First-principles data

PBE+D3(BJ) run on 1T-SnSe2 (P-3m1, No. 164), iodine-for-selenium substitution (ISe), 1 in 18 (remark: doubtful) finished: substitution energy = -0.3 eV
PBE run on LiSbSe2 (P21/m), (010) surface, 8.6 Å film finished: mean distance to the nearest neighbour = 2.607 Å, distance between the film's outermost nuclei = 5.690 Å, shortest distance between two atoms = 2.522 Å
PBE+D3(BJ) run on 2H beta-GaSe, two-dimensional crystal, 2 layers finished: mean distance to the nearest neighbour = 2.461 Å, height between the outermost atoms = 12.79 Å, mean spacing of the layers = 7.978 Å
rev-vdW-DF2 run on SnGeSe2 (P21/m, No. 11) finished: formation energy = -0.3 eV per atom
PBEsol run on HfZrO4 (P21), (100) surface, 5.1 Å film (remark: doubtful: it includes the strain energy of another functional's geometry) finished: surface energy = 1.5 J/m²
SevenNet-0 (machine-learned potential) run on sudovikovite (PtSe2), arsenic-for-selenium substitution (AsSe), under +1.6% of biaxial strain in the (0001) plane, 1 in 18 (remark: doubtful: it includes the strain energy of another functional's geometry) finished: substitution energy = 0.1 eV
PW91 run on Pt2CoNiCu4Al8 (Fmm2, No. 42) finished: density of states within about 0.4 eV of the Fermi level = 0.304 states/eV per atom
PBE run on double perovskite LiLa2RuO6 (remark: not the ground state) finished: shortest distance between two atoms = 1.968 Å
HSE06@PBE run on aluminum oxide (Al2O3) (Pnnm, No. 58), (010) surface, 19.4 Å film finished: ionization energy = 8.8 eV
AM05 run on hafnium tantalum niobium nitride (HfTaNb2N4) (P3m1, No. 156) finished: density of states within about 0.4 eV of the Fermi level = 0.236 states/eV per atom
PBE0@PBE run on WSeTe (R3m, No. 160), two-dimensional crystal, 2 layers finished: calculated band gap = 1.9 eV
PET-OMat-S (machine-learned potential) run on Pr2Ni2I (P63/mmc) finished: volume = 26 Å³ per atom
PBE run on W2S3Se (Cm, No. 8), two-dimensional crystal, 2 layers (remark: doubtful) finished: electron affinity = 4.4 eV
PET-OMAD-S (machine-learned potential) run on bct Sn (100) surface (I4/mmm, No. 139), 11.9 Å film (remark: doubtful) finished: surface energy = 0.5 J/m²; vs experimental value: Sn (I41/amd): mean surface energy 0.68 J/m² (polycrystal)
PBEsol run on SnGeSi2O8 (P1, No. 1) finished: bulk modulus = 12 GPa
r²SCAN run on Ge6SiC (P3m1, No. 156) (remark: doubtful) finished: density of states within about 0.2 eV of the Fermi level = 0.054 states/eV per atom
PBEsol run on magnesium zinc oxide (MgZn2O3) (P-3m1, No. 164), neutral vacant zinc site (VZn), under +3% of biaxial strain in the (0001) plane ({111} on the underlying cubic axes), 24-atom cell, from the pure elements finished: formation energy = 4.7 eV
PBEsol run on TaMo (Cmmm), W substituting for Ta, 1 in 16 finished: substitution energy = 0.0 eV
PBE run on In2AlPAs2 (010) surface (Cm, No. 8), 6.3 Å film finished: electron affinity = 4.6 eV
PBE run on zirconium titanium nitride (ZrTiN2) (Pmmn, No. 59), (010) surface, 8.8 Å film finished: work function = 2.2 eV
PET-OMat-S+D3(BJ) (machine-learned potential) run on tetradymite-type Bi2Se2Te finished: volume = 30 Å³ per atom; vs experimental value: volume 29.43 Å³/atom (diffraction)
PBEsol run on TiSiC2 (P3m1), (11-20) surface, 6.5 Å film finished: electron affinity = 3.5 eV
PBE run on NiCO3 (R-3c, No. 167), neutral vacant oxygen site (VO), 30-atom cell finished: net spin moment of the cell = 0.001 μB, largest spin moment on one atom = 1.555 μB
PBEsol run on CsTlClI (110) surface (P4mm, No. 99), 10.2 Å film finished: ionization energy = 4.9 eV
TPSS run on hafnium zirconium titanium oxide (HfZrTi2O8) (P2, No. 3) (remark: doubtful: it includes the strain energy of another functional's geometry) finished: formation energy = -3.3 eV per atom
SevenNet-0 (machine-learned potential) run on copper sulfide (CuS2) (Pnnm, No. 58), (100) surface, 11.8 Å film finished: surface energy = 0.3 J/m²
LDA run on intermetallic ThNi, (100) slab, about 14 Å thick, with Zr for the outermost Th finished: work function = 3.4 eV
PET-OMat-S (machine-learned potential) run on indium scandium aluminum nitride (InScAlN3) (P3m1, No. 156), neutral vacant nitrogen site (VN) (next to 3 In and 3 Sc), 24-atom cell, from the pure elements finished: formation energy = 2.4 eV
MACE-MPA-0 (machine-learned potential) run on intermetallic Ti2RuAl3 (I-4m2, No. 119) finished: formation energy = -0.5 eV per atom
PBEsol run on intermetallic TiNbAl6 (C2/m, No. 12), zinc-for-aluminum substitution (ZnAl) (next to 8 Al, 1 Nb and 3 Ti), 5.56% Zn finished: density of states within about 0.4 eV of the Fermi level = 0.358 states/eV per atom
LDA run on Mn2AlB2 MAB phase (Cmmm, No. 65) finished: magnetic moment = 0.0 μB per atom
PBEsol run on K4PtNiH4 (P4/mmm), (110) surface, 8.5 Å film finished: electron affinity = 2.2 eV